monoclinic NbO(PO4) (P21/c): theory against experiment

Volume: calculated: HSE06 14.45 Å³/atom; r2SCAN 14.28 Å³/atom | expt.: 14.10 Å³/atom (diffraction)